Simulation summary

Compound & Space group & System & Functional & Remark & Result & experimental value \\
\hline
Pb₂CGe & R3m & +0.75% uniaxial strain along [0001] & WC & - & electronic density of states near the Fermi level (within about 0.2 eV) 0.249 states/eV per atom; average Fermi velocity 5.752 10⁵ m/s & - \\
CaMgZnSi₂ & I-4m2 & on the lattice of CaAgZnSi2 & HSE06 & - & electronic density of states near the Fermi level (within about 0.2 eV) 0.166 states/eV per atom; isotropic shear modulus μ (Hill approximation) 46.34 GPa; Hill Young's modulus EH 116.5 GPa; c11 142.2 GPa; c12 42.31 GPa; c13 46.41 GPa & - \\
ordered Ba₀.₅Ca₀.₅Ta₀.₅Nb₀.₅O₃ & F-43m & - & AM05 & - & electronic density of states near the Fermi level (within about 0.2 eV) 0.256 states/eV per atom & - \\
Sn2PSe2 & R-3m & -0.8% uniaxial strain along [11-20] & MS0 & - & electronic density of states near the Fermi level (within about 0.2 eV) 0.222 states/eV per atom & - \\
AgSb₂PSe₂ & I-4m2 & on the lattice of AgIn2PSe2 & r2SCAN+rVV10 & - & electronic density of states near the Fermi level (within about 0.2 eV) 0.409 states/eV per atom & - \\
CoRu₂Ni & P4/mmm & - & BLYP+SOC & - & electronic density of states near the Fermi level (within about 0.2 eV) 1.340 states/eV per atom; highest spin moment of any atom 0.795 μ_B; largest single-atom μ_orb (magnitude) 0.031 μ_B & - \\
Si5C2Ge3 & R3m & +6.75% shear strain between [11-20] and [1-100] & AM05 & - & electronic density of states near the Fermi level (within about 0.2 eV) 0.149 states/eV per atom & - \\
YbMn₂Ge₂ & I4/mmm & +0.8% biaxial strain in the (001) plane & PBEsol & not the ground state; 4f moments left out & electronic density of states near the Fermi level (within about 0.2 eV) 0.605 states/eV per atom; degree of spin polarisation around EF -26.96 %; highest spin moment of any atom 2.111 μ_B; strain energy 0.889 meV per atom; avg. in-plane stress (+ = tension) 1.299 GPa & YbMn2Ge2 (I4/mmm): ordered moment = 3.03 μB (for Mn, at 10 K, by neutron diffraction, on a powder) \\
Zr₂Ag₂Tl₃Sn & Fmmm & - & WC & - & electronic density of states near the Fermi level (within about 0.2 eV) 0.431 states/eV per atom & - \\
TaZrCoSi₂ & C2/m & - & r²SCAN & - & electronic density of states near the Fermi level (within about 0.2 eV) 0.433 states/eV per atom & - \\
Mg₃Pd₄Al₂ & P-3m1 & on the lattice of Mg3Pd4Hg2 & r2SCAN-L & doubtful & electronic density of states near the Fermi level (within about 0.2 eV) 0.384 states/eV per atom & - \\
TiTa₂Nb₄ & C2/m & - & r²SCAN & - & electronic density of states near the Fermi level (within about 0.2 eV) 1.357 states/eV per atom & - \\
BaRhIrSn₂ & I-4m2 & -1.2% biaxial strain in the (100) plane & PBEsol & - & electronic density of states near the Fermi level (within about 0.2 eV) 0.435 states/eV per atom; strain energy 2.569 meV per atom; avg. in-plane stress (+ = tension) -1.507 GPa & - \\
PtCoAl & C2/m & - & LDA & - & electronic density of states near the Fermi level (within about 0.2 eV) 0.995 states/eV per atom; degree of spin polarisation around EF -59.37 %; highest spin moment of any atom 1.231 μ_B & - \\
TiNb2Al & P42/mmc & - & PBEsol & - & electronic density of states near the Fermi level (within about 0.2 eV) 1.318 states/eV per atom & - \\
BaRh2Sn & R-3m & - & HSE06 & - & electronic density of states near the Fermi level (within about 0.2 eV) 0.351 states/eV per atom; average Fermi velocity 6.266 10⁵ m/s & - \\
rock-salt YS & Fm-3m & - & r2SCAN+SOC & - & electronic density of states near the Fermi level (within about 0.2 eV) 0.436 states/eV per atom; average Fermi velocity 9.130 10⁵ m/s & - \\
Ru₃Ni & Pmm2 & -0.75% biaxial strain in the (001) plane & PBEsol & - & electronic density of states near the Fermi level (within about 0.2 eV) 1.006 states/eV per atom; average Fermi velocity 3.522 10⁵ m/s; strain energy 2.978 meV per atom; avg. in-plane stress (+ = tension) -4.618 GPa & - \\
TiPtNi₂Si₄ & Pm & -1% uniaxial strain along [001] & PBEsol & - & electronic density of states near the Fermi level (within about 0.2 eV) 0.572 states/eV per atom & - \\
Sn₃S₄Te₂ & P3m1 & +2% biaxial strain in the (0001) plane & rSCAN & - & electronic density of states near the Fermi level (within about 0.2 eV) 0.180 states/eV per atom & - \\
Ru₅Mn₃ & I4/mmm & - & LDA & not the ground state & electronic density of states near the Fermi level (within about 0.2 eV) 1.227 states/eV per atom; degree of spin polarisation around EF 5.45 %; highest spin moment of any atom 1.653 μ_B & - \\
ZrPdSi & P-62m & - & SG4 & - & electronic density of states near the Fermi level (within about 0.2 eV) 0.434 states/eV per atom & - \\
MnCu₄Al₅ & P4/mmm & -1.5% biaxial strain in the (100) plane & GAM & doubtful & electronic density of states near the Fermi level (within about 0.2 eV) 0.331 states/eV per atom & - \\
Ti₂AlN MAX phase & - & +1.5% biaxial strain in the (11-20) plane & r²SCAN & - & electronic density of states near the Fermi level (within about 0.2 eV) 0.466 states/eV per atom; strain energy 6.585 meV per atom; avg. in-plane stress (+ = tension) 5.359 GPa & - \\
Nb3VAu2 & P1 & - & r²SCAN & - & electronic density of states near the Fermi level (within about 0.2 eV) 0.657 states/eV per atom & - \\
ZrNbC₂ & P-6m2 & at 5 GPa & HSE06 & - & electronic density of states near the Fermi level (within about 0.2 eV) 0.397 states/eV per atom; average Fermi velocity 5.847 10⁵ m/s & - \\
TiNiGe & P-62m & +1.6% biaxial strain in the (10-10) plane & LDA & - & electronic density of states near the Fermi level (within about 0.2 eV) 0.721 states/eV per atom & - \\
TaCo₂Al & Fm-3m & +1% biaxial strain in the (001) plane, other dimensions held & MVS & - & electronic density of states near the Fermi level (within about 0.2 eV) 0.211 states/eV per atom; average Fermi velocity 4.454 10⁵ m/s; degree of spin polarisation around EF 97.68 %; highest spin moment of any atom 1.196 μ_B & unstrained TaCo2Al (Fm-3m): ordered moment = 0.75 μB (for Co) \\
UPt2Al3 & P6/mmm & - & HSE06 & not the ground state & electronic density of states near the Fermi level (within about 0.2 eV) 0.299 states/eV per atom; degree of spin polarisation around EF -14.94 %; highest spin moment of any atom 2.458 μ_B & - \\
YHfGe & P4/nmm & - & r2SCAN+SOC & - & electronic density of states near the Fermi level (within about 0.2 eV) 0.657 states/eV per atom & - \\
TiNbN₂ & P4/mmm & +1.6% biaxial strain in the (001) plane, other dimensions held & r²SCAN & - & electronic density of states near the Fermi level (within about 0.2 eV) 0.478 states/eV per atom; average Fermi velocity 7.740 10⁵ m/s; avg. in-plane stress (+ = tension) 11.24 GPa & - \\
Pb₂CdSeTe₂ & I4/mmm & - & PBEsol & - & electronic density of states near the Fermi level (within about 0.2 eV) 0.128 states/eV per atom & - \\